Computed values

Within DFT-r2SCAN, YPo (space group Fm3̄m) is found to have an average volume per atom of 32 A^3/atom. Experiment gives it a volume of 30.53 Å³/atom (diffraction). MoO₃·2H₂O (space group P2₁) was studied in r2SCAN+rVV10, where its average volume per atom equals 9 A^3/atom. Within r2SCAN+D4, Bi2TeS2 (space group R3m) is found to have an average volume per atom of 29 A^3/atom. Within DFT-r2SCAN, LuSF (space group P4/nmm) is found to have an average volume per atom of 15 A^3/atom. Experiment gives LuSF (R-3m) a volume of 18.72 Å³/atom (diffraction). Na₃SbS₃ (sodium thioantimonate(III)) (space group R3m) was studied in DFT-r2SCAN, where its average volume per atom equals 26 A^3/atom. Sc₂PH₂ (space group P3̄m1) was studied in DFT-r2SCAN, where its average volume per atom equals 13 A^3/atom. Li₂SrSi (space group Pmmn) was studied in DFT-r2SCAN, where its average volume per atom equals 23 A^3/atom. MgReN₃ (space group Cc) was studied in DFT-r2SCAN, where its average volume per atom equals 18 A^3/atom. Within HSE06+D3, Cu3Sn4Te2I7 (space group P3m1) is found to have an average volume per atom of 32 A^3/atom. SrZnOS (space group P63mc) was studied in r2SCAN+rVV10, where its average volume per atom equals 19 A^3/atom. Cu₆Sb (space group P4/mmm) was studied in DFT-PBEsol, where its average volume per atom equals 14 A^3/atom. Within DFT-r2SCAN, ScCuGe (space group P4/nmm) is found to have an average volume per atom of 17 A^3/atom.